DFT results

| compound | space group | case | method | remark | result | experiment |
|---|---|---|---|---|---|---|
| rhombohedral CdO4Zn3 | R-3m, #166 | - | PBEsol+D3 | doubtful: it includes the strain energy of another functional's geometry | enthalpy of formation -1.43 eV atom⁻¹ | - |
| CsZnInP2 | C2/m | (100) surface, 13.3 Å film | HISS+SOC | doubtful: it includes the strain energy of another functional's geometry | E_surf 0.45 J m⁻² | - |
| cubic CrIrTi2 | Fm-3m, #225 | substitutional vanadium on the Cr site, dopant: V, 12.5% | r²SCAN | - | lattice parameter along the a axis 6.142 Å; average bond length at the dopant site (8 nearest neighbors) 2.695 Å; ΔV/V (per-atom volumes) 0.402 % | - |
| tetragonal As2Sr4Te | I41/amd, #141 | neutral V_As center, 28-atom host supercell, chemical potentials taken from the elemental phases | HSE | doubtful: it includes the strain energy of another functional's geometry | defect formation enthalpy ΔHf 4.16 eV | - |
| monoclinic AsPSb2Si2Zn2 | C2, #5 | - | HSE | - | average volume per atom 23.7 Å^3/atom | - |
| B2 CoTi | Pm-3m, #221 | - | WC | - | density of states N(E) averaged over approximately EF ± 0.4 eV 1.161 states/eV per atom; spin polarisation in the vicinity of the Fermi level 10.49 %; maximum local spin moment 0.707 μB | - |
| o-silicon diphosphide | Pnma, #62 | 2D sheet, 1-layer-thick film | r²SCAN+D3(BJ) | - | electron affinity χ 4.15 eV | - |
| ZrO2 | Pnma | - | mBJ | - | computed band-gap energy 4.96 eV | ZrO2 (P21/c): band gap 5.5 eV |